{"compound": "monoclinic In₈Pb₂AsP₃", "space_group": "Pm", "method": "DFT-PBEsol", "bulk modulus [GPa]": 53}
{"compound": "trigonal Ti₆Y₂N", "space_group": "P3̄m1", "system": "at a pressure of 1.5 GPa", "method": "DFT-HSE06", "mean atomic volume [Å^3/atom]": 18.5}
{"compound": "monoclinic C₂H₄N₂O₂", "space_group": "P2₁/c", "system": "at a pressure of 3 GPa", "method": "rVV10", "electron effective mass [m_e]": 1.15}
{"compound": "FePt3Cd2", "space_group": "P4/mmm", "system": "on the lattice of FePt3Zn2", "method": "DFT (LDA)", "net spin moment [Bohr magnetons per atom]": 0.55}
{"compound": "orthorhombic Fe₅PdNi₆", "space_group": "Cmmm", "system": "uniaxial strain ∥ [100]: -4.5%, transverse dimensions constant", "method": "DFT-PBEsol", "theoretical electronic band gap [eV]": 0.00}
{"compound": "cubic VS₂ (vanadium disulfide)", "space_group": "Pa3̄", "method": "DFT (LDA)", "remark": "doubtful: this method may have relaxed the cell to another structure than the given one", "net spin moment [Bohr magnetons per atom]": 0.42}
{"compound": "Zn2Si2P3Sb", "space_group": "C2", "system": "on the lattice of Zn2Si2As3Sb", "method": "DFT-PBEsol", "direction-averaged hole mass m_h (harmonic mean) [m_e]": 0.177, "modulus of rigidity (Hill average) [GPa]": 42.48, "E_Hill [GPa]": 99.04, "ν_H": 0.166, "longitudinal acoustic velocity (polycrystalline average) [km/s]": 5.377}
{"compound": "orthorhombic Ti₂N₂BrI", "space_group": "Pmm2", "system": "in the Hf₂N₂BrI lattice", "method": "HSE06+D3(BJ)", "theoretical minimum direct band gap [eV]": 0.802}
{"compound": "orthorhombic Al₅P₂Sb₃", "space_group": "Imm2", "method": "DFT (LDA)", "remark": "doubtful: it includes the strain energy of another functional's geometry", "heat of formation [eV atom⁻¹]": -0.29}
{"compound": "orthorhombic La₄Au₃Cu", "space_group": "Pmm2", "method": "OFR2", "density of states N(E) averaged over approximately E_F ± 0.2 eV [states/eV per atom]": 0.783}
{"compound": "orthorhombic C₃Te₂", "space_group": "Cmce", "method": "rev-vdW-DF2", "mean atomic volume [Å^3/atom]": 24.7}
{"compound": "tetragonal Sr₂CuInO₃S", "space_group": "P4/nmm", "method": "DFT-HSE06", "lattice parameter along the a axis [Å]": 4.096, "c-axis length [Å]": 15.57, "volumetric mass density [g/cc]": 5.512, "average distance from each atom to its closest neighbor [Å]": 2.268, "measured": "a = 4.092 Å (powder XRD)"}